Computed values

We ran DFT (LDA) on Pb7SnS6Se2 (space group P2/m, No. 10) (+3% biaxial strain in (100), no Poisson relaxation) and found that its calculated direct band gap is 0.245 eV.
We ran DFT-HSE06 on Zn3InAlS6 (space group R3, No. 146) (lattice fixed to that of Zn3InAlSe6) and found that its average nearest-neighbor distance is 2.348 Å and its average S-site bond length (first coordination sphere) is 2.438 Å.
When CaAs (space group P6_3/mmc, No. 194) (initial structure: NiAs type) is calculated with DFT-r2SCAN, the average DOS within approximately ±0.2 eV of the Fermi level is 0.751 states/eV per atom, the average vF is 4.703 10⁵ m/s and the energy per atom referenced to the P-62m structure is 337.9 meV per atom.
When Sc5PdSi4 (space group P4/mmm, No. 123) is calculated with DFT-r2SCAN (remark: doubtful: the cell's symmetry or starting geometry may have kept it from a lower structure), the average DOS within approximately ±0.2 eV of the Fermi level is 0.880 states/eV per atom.
We ran DFT-HSE06 on NaBaAgGeS4 (space group I-4, No. 82) (remark: doubtful) and found that its electron band mass is 0.29 m_0.
We ran OFR2 on HfRh5 (space group Cmmm, No. 65) (at 6 GPa) and found that its average DOS within approximately ±0.2 eV of the Fermi level is 1.090 states/eV per atom.
We ran DFT-HSE06 on MnPd8 (space group I4/mmm, No. 139) (spin-unpolarized) and found that its calculated Eg is 0.00 eV.
We ran DFT-r2SCAN on CdGe2 (space group R-3m) (on the lattice of MgGe2) and found that its Debye temperature derived from elastic moduli is 230.5 K.
When Mo2Ru3 (space group P3m1, No. 156) (at 8 GPa) is calculated with DFT-r2SCAN, the volume change is -2.501 %.
When Rh3PtCu4 (space group P2/m, No. 10) (at 12 GPa) is calculated with PBEsol+SOC, the average DOS within approximately ±0.2 eV of the Fermi level is 0.861 states/eV per atom.
We ran PET-OMat-S (machine-learned potential) on InPd4BiSb2 (space group Cc, No. 9) and found that its GH is 23.53 GPa, its modulus of elasticity (Hill average) is 65.06 GPa, its highest zone-center phonon frequency of the computed cell is 194.3 cm^-1, its energy relative to the Imm2 ordering is -13.48 meV per atom, its Poisson's ratio νH in the Hill approximation is 0.382 and its longitudinal sound velocity vl (polycrystalline) is 3.587 km/s.
We ran DFT-PBEsol on FeNi6Zn (space group P4/mmm) and found that its mean atomic volume is 10.7 Å³/atom.
We ran DFT-r2SCAN on Zr7Te (space group Fm-3m) and found that its calculated Eg is 0.00 eV.
When ordered In0.25Al0.75As (space group Pmm2, No. 25) is calculated with vdW-DF3-opt2, the calculated Eg is 1.16 eV.
We ran WC+SOC on Mg6Rh2Pt (space group P-3m1, No. 164) (+1% equibiaxial strain in (0001)) and found that its average DOS within approximately ±0.2 eV of the Fermi level is 0.300 states/eV per atom.
When TaWTi2C4 (space group C2/m, No. 12) is calculated with PET-OMat-S (machine-learned potential), the formation energy from the elements is -0.64 eV per atom.
We ran DFT-r2SCAN on Ba3SrRh2O9 (space group P-3m1, No. 164) and found that its unit-cell edge length a is 5.757 Å, its length of lattice vector c is 8.133 Å, its ρ is 6.042 g/cm^3, its average nearest-neighbor distance is 2.136 Å, its minimum first-shell distance around Ba is 2.537 Å and its maximum distance from Ba to its first-shell neighbors is 2.881 Å.
We ran PET-OMat-S (machine-learned potential) on WRhNiAg (space group P4mm, No. 99) and found that its GH is 59.62 GPa, its modulus of elasticity (Hill average) is 162.1 GPa, its Poisson's ratio νH in the Hill approximation is 0.359, its longitudinal sound velocity vl (polycrystalline) is 4.580 km/s, its transverse sound velocity vt of the polycrystalline aggregate is 2.146 km/s and its Debye temperature derived from elastic moduli is 294.7 K.
We ran DFT-PBEsol on Sr2UCu2S5 (space group C2/m, No. 12) (uniaxial [001] strain of +2%) and found that its maximum distance from U to its first-shell neighbors is 2.709 Å and its avg. transverse strain εT is -0.475 %.
When Hg5PbS3Se3 (space group P3m1, No. 156) is calculated with DFT-r2SCAN (remark: doubtful), the formation energy from the elements is -0.23 eV per atom.
We ran HSE12 on ordered PbSe0.5Te0.5 (space group Fd-3m, No. 227) (remark: doubtful: it includes the strain energy of another functional's geometry) and found that its energy relative to the P4/mmm ordering is -26.29 meV per atom.
When CdI2-type hafnium ditelluride (applied [11-20]–[0001] shear of +2.4%) is calculated with r2SCAN+D3(BJ), the average nearest-neighbor distance is 2.874 Å, the minimum first-shell distance around Te is 2.874 Å and the maximum distance from Te to its first-shell neighbors is 2.880 Å.
When Zr3AlTe (space group Cmcm, No. 63) is calculated with DFT-PBEsol, the bulk modulus K is 85 GPa.
When ordered Ag2ZnSi0.5Ge0.5Se2Te2 (space group C2, No. 5) is calculated with DFT-r2SCAN, the direction-averaged hole mass mh (harmonic mean) is 0.248 m_0.
When NiAs-type barium oxide (-2.4% biaxial strain in (11-20), no Poisson relaxation) is calculated with DFT (LDA), the calculated direct band gap is 2.369 eV. Measurements on unstrained BaO (NaCl type, Fm-3m) find a smallest direct gap of 3.98 eV (single crystal, 2 K, direct gap at X point).
We ran WC on BaCuSb (space group P63/mmc) (+1.5% biaxial strain in the (10-10) plane) and found that its calculated Eg is 0.00 eV.
We ran DFT-r2SCAN on hexagonal diamond silicon (applied [11-20]–[0001] shear of +0.75%) (remark: doubtful) and found that its electron band mass is 0.27 m_0. As measured, unstrained Si (Fd-3m) has an electron mass of 0.26 mₑ (a conductivity mass).
When stannite-type Cu2HgSnTe4 (uniaxial [001] strain of -1.2%) is calculated with DFT-PBEsol, the strain energy per atom is 0.434 meV per atom and the longitudinal stress in uniaxial tension (+) or compression (−) is -0.381 GPa.
We ran DFT (LDA) on In5Ga2SbN8 (space group P3m1, No. 156) (lattice fixed to that of In5Ga2AlN8) and found that its average DOS within approximately ±0.4 eV of the Fermi level is 0.133 states/eV per atom.
We ran DFT (LDA) on Nb2MnIr3 (space group Cmmm, No. 65) (120° spin spiral) and found that its average DOS within approximately ±0.4 eV of the Fermi level is 0.706 states/eV per atom and its largest on-site spin moment is 0.293 μB.
When CoAuInSb (space group P-1) is calculated with PET-OMat-S (machine-learned potential), the bulk modulus K is 90 GPa.
We ran TM on InAg2SnBi (space group C2/m, No. 12) and found that its average DOS within approximately ±0.2 eV of the Fermi level is 0.409 states/eV per atom.